Compound & Space group & Method & Remark & Result & experimental value \\
\hline
monoclinic ordered Zr$_{0.4}$Ti$_{0.6}$N & C2/m, monoclinic & PET-OMAD-S (machine-learned potential) & - & Voigt–Reuss–Hill shear modulus 138.3 GPa; Hill Young's modulus E$_{H}$ 350.1 GPa; isotropic Poisson ratio (VRH) 0.266; longitudinal wave speed c$_{L}$ in a polycrystal 8.251 km/s; transverse sound velocity v$_{t}$ of the polycrystalline aggregate 4.659 km/s; Θ$_{D}$ (elastic) 708.5 K & - \\
monoclinic In$_{4}$PO$_{4}$Cl & C2/m, monoclinic & SevenNet-l3i5 (machine-learned potential) & - & Voigt–Reuss–Hill shear modulus 28.92 GPa; Hill Young's modulus E$_{H}$ 75.87 GPa & - \\
trigonal ordered HgS$_{0.5}$Se$_{0.5}$ & P3m1, trigonal & PET-OMAD-S+D3(BJ) (machine-learned potential) & - & Voigt–Reuss–Hill shear modulus 11.40 GPa; Hill Young's modulus E$_{H}$ 32.11 GPa; elastic stiffness coefficient c$_{11}$ 73.68 GPa; elastic stiffness coefficient c$_{12}$ 54.16 GPa; elastic stiffness coefficient c$_{13}$ 45.45 GPa; elastic stiffness coefficient c$_{33}$ 89.97 GPa & - \\
fcc Fe & Fm$\bar{3}$m, cubic & PET-OMat-S (machine-learned potential) & not the ground state & Voigt–Reuss–Hill shear modulus 99.38 GPa; Hill Young's modulus E$_{H}$ 227.1 GPa; elastic stiffness coefficient c$_{11}$ 165.4 GPa; elastic stiffness coefficient c$_{12}$ 76.14 GPa; elastic stiffness coefficient c$_{44}$ 168.4 GPa; isotropic Poisson ratio (VRH) 0.143 & Young's modulus 120 GPa (austenite (fcc), 1185 K, dynamic technique), C11 154 GPa (fcc, 1428 K), C12 122 GPa (fcc, 1428 K), C44 77 GPa (γ (fcc), single crystal, 1428 K, adiabatic, approximate); Fe (alpha, bcc, Im-3m): shear modulus 80.26 GPa; Fe (bcc, Im-3m): Poisson's ratio 0.293 \\
cubic B$_{4}$PN$_{3}$ & P$\bar{4}$3m, cubic & PET-MAD-S 1.6 (machine-learned potential) & - & Voigt–Reuss–Hill shear modulus 258.6 GPa; Hill Young's modulus E$_{H}$ 588.7 GPa; elastic stiffness coefficient c$_{11}$ 563.5 GPa; elastic stiffness coefficient c$_{12}$ 124.9 GPa; elastic stiffness coefficient c$_{44}$ 288.8 GPa; isotropic Poisson ratio (VRH) 0.138 & - \\
gray selenium (Se) & - & DFT-PBE & doubtful: it relaxed to a cell whose proportions differ from the given one's by over 8% & Voigt–Reuss–Hill shear modulus 6.21 GPa; Hill Young's modulus E$_{H}$ 15.06 GPa; elastic stiffness coefficient c$_{11}$ 6.84 GPa; elastic stiffness coefficient c$_{12}$ 1.99 GPa; elastic stiffness coefficient c$_{13}$ 8.07 GPa & shear modulus 9.2 GPa (hexagonal, 300 K, Voigt-Reuss-Hill average of measured single-crystal constants), Young's modulus 24 GPa, C11 18.6 GPa (trigonal, single crystal, 298 K), C12 6.6 GPa (at room temperature, on a single crystal), C13 26.2 GPa (hexagonal, single crystal, 300 K) \\
hexagonal Pd$_{6}$Ge$_{2}$Si & P$\bar{6}$, hexagonal & PET-MAD-S 1.6 (machine-learned potential) & - & Voigt–Reuss–Hill shear modulus 36.23 GPa; Hill Young's modulus E$_{H}$ 100.9 GPa; elastic stiffness coefficient c$_{11}$ 207.5 GPa; elastic stiffness coefficient c$_{12}$ 143.6 GPa; elastic stiffness coefficient c$_{13}$ 144.2 GPa; elastic stiffness coefficient c$_{33}$ 156.7 GPa & - \\
trigonal InScNP & P3m1, trigonal & PET-OMat-S (machine-learned potential) & - & Voigt–Reuss–Hill shear modulus 29.45 GPa; Hill Young's modulus E$_{H}$ 79.44 GPa; elastic stiffness coefficient c$_{11}$ 138.5 GPa; elastic stiffness coefficient c$_{12}$ 71.51 GPa; elastic stiffness coefficient c$_{13}$ 59.85 GPa; elastic stiffness coefficient c$_{33}$ 130.2 GPa & - \\
rhombohedral BiMn$_{2}$InO$_{6}$ & R3, rhombohedral & CHGNet 0.3.0 (machine-learned potential) & - & Voigt–Reuss–Hill shear modulus 31.46 GPa; Hill Young's modulus E$_{H}$ 85.11 GPa; elastic stiffness coefficient c$_{11}$ 163.4 GPa; elastic stiffness coefficient c$_{12}$ 106.2 GPa; elastic stiffness coefficient c$_{13}$ 65.29 GPa; elastic stiffness coefficient c$_{33}$ 107.5 GPa & - \\
NbAs & I41md & DFT-r2SCAN & - & Voigt–Reuss–Hill shear modulus 86.60 GPa; Hill Young's modulus E$_{H}$ 222.4 GPa; elastic stiffness coefficient c$_{11}$ 288.6 GPa; elastic stiffness coefficient c$_{12}$ 140.4 GPa; elastic stiffness coefficient c$_{13}$ 115.5 GPa; elastic stiffness coefficient c$_{33}$ 237.2 GPa & - \\
trigonal ordered Hf$_{1.5}$Ti$_{0.5}$NbN$_{3}$ & P$\bar{3}$m1, trigonal & PET-OMat-S (machine-learned potential) & - & Voigt–Reuss–Hill shear modulus 128.9 GPa; Hill Young's modulus E$_{H}$ 332.8 GPa; elastic stiffness coefficient c$_{11}$ 429.7 GPa; elastic stiffness coefficient c$_{12}$ 172.4 GPa; elastic stiffness coefficient c$_{13}$ 202.4 GPa; elastic stiffness coefficient c$_{33}$ 374.5 GPa & - \\
AgCuS & Cmcm & MACE-MPA-0+D3(BJ) (machine-learned potential) & - & Voigt–Reuss–Hill shear modulus 9.93 GPa; Hill Young's modulus E$_{H}$ 27.47 GPa; isotropic Poisson ratio (VRH) 0.383; longitudinal wave speed c$_{L}$ in a polycrystal 2.886 km/s; transverse sound velocity v$_{t}$ of the polycrystalline aggregate 1.258 km/s; Θ$_{D}$ (elastic) 161.6 K & - \\
HgMnS2 & P3m1 & MACE-MPA-0 (machine-learned potential) & - & Voigt–Reuss–Hill shear modulus 13.23 GPa; Hill Young's modulus E$_{H}$ 36.05 GPa; elastic stiffness coefficient c$_{11}$ 64.19 GPa; elastic stiffness coefficient c$_{12}$ 38.94 GPa; elastic stiffness coefficient c$_{13}$ 32.24 GPa; elastic stiffness coefficient c$_{33}$ 60.10 GPa & - \\
orthorhombic Ga$_{6}$P$_{5}$As & C222, orthorhombic & GFN1-xTB (tight binding) & - & Voigt–Reuss–Hill shear modulus 36.46 GPa; Hill Young's modulus E$_{H}$ 92.63 GPa & - \\
ZrWC & Ima2 & PET-OMAD-S (machine-learned potential) & - & Voigt–Reuss–Hill shear modulus 118.6 GPa; Hill Young's modulus E$_{H}$ 306.6 GPa & - \\
GeSSe & P3m1 & rev-vdW-DF2 & - & Voigt–Reuss–Hill shear modulus 19.72 GPa; Hill Young's modulus E$_{H}$ 50.26 GPa; elastic stiffness coefficient c$_{11}$ 118.3 GPa; elastic stiffness coefficient c$_{12}$ 44.02 GPa; elastic stiffness coefficient c$_{13}$ 15.90 GPa; elastic stiffness coefficient c$_{33}$ 30.39 GPa & - \\